Simulation summary

compound & space group & system & observed & theory & remark & result \\
\hline
orthorhombic Cs2Pt3S2Se2 & Fmm2 & - & - & PBEsol & doubtful & m_e* 0.98 m_e \\
Pt & Fm-3m & - & C44 = 76.5 GPa (single crystal, 300 K), Poisson's ratio = 0.39 (fcc, 293 K), longitudinal speed of sound = 3.96 km/s (298 K), transverse speed of sound = 1730 m/s (293 K), Debye temperature = 230 K (moderate-temperature value) & PBE & - & elastic constant C44 60.78 GPa; ν_VRH 0.402; polycrystalline longitudinal sound velocity 3.903 km s⁻¹; transverse wave speed c_T in a polycrystalline solid 1.583 km s⁻¹; Debye temperature Θ_D from the average sound velocity 213.5 K \\
Hf2ZrS2Se4 & - & sheet, +2.25% uniaxial strain in its plane, at right angles to a shortest lattice vector, other dimensions held & - & r2SCAN & doubtful & conduction band minimum below the vacuum level 4.9 eV \\
cubic nickel monoboride & Pm-3m & - & - & SevenNet-l3i5 (machine-learned potential) & without LO-TO splitting & maximum zone-center phonon frequency (no LO-TO splitting) 67 cm^-1 \\
LaCrGe3 & P63/mmc & +1.5% uniaxial strain along [11-20] & unstrained LaCrGe3 (hexagonal BaNiO3-type, P63/mmc): ordered moment = 1.25 μB (for Cr) & vdW-DF-cx & - & DOS within ~0.2 eV of E_F 0.392 states/eV per atom; spin polarization near E_F -34.29 %; maximum spin magnetic moment on a single atom 1.545 μB \\
rhombohedral RuFe3Si4 & R3 & - & - & PBE & doubtful: it includes the strain energy of another functional's geometry & formation energy from the elements -0.4 eV per atom \\
rhombohedral Pb2HfTiO6 & R3m & - & - & PBEsol & - & m_e* 1.17 m_e \\
cubic CoPtAl2 & Fm-3m & lattice fixed to that of CoNiAl2 & - & r2SCAN & - & elastic constant C12 241.4 GPa; elastic constant C44 171.8 GPa; maximum spin magnetic moment on a single atom 1.171 μB; ν_VRH 0.309; polycrystalline longitudinal sound velocity 6.583 km s⁻¹; transverse wave speed c_T in a polycrystalline solid 3.458 km s⁻¹ \\
LaHg2 & P6/mmm & -1% biaxial strain in the (0001) plane & - & PET-OMat-S (machine-learned potential) & - & min. optical phonon freq. at Γ (imag. as negative) 33.46 cm^-1 \\
In2Ga2SSe3 & - & ultrathin sheet, in-plane ε_xx = ε_yy = +0.75% & - & RPBE & - & m_e* 0.22 m_e \\
tetragonal Ag2CuAl & P4/mmm & P = 4 GPa & - & EAM (force field) & - & min. optical phonon freq. at Γ (imag. as negative) 114.8 cm^-1 \\
cubic Ni2CuSn & F-43m & P = 4 GPa & Ni2CuSn (Fm-3m) at ambient pressure: volume = 13.05 Å³/atom (diffraction) & PET-OMat-S (machine-learned potential) & - & mean atomic volume 13 Å^3/atom \\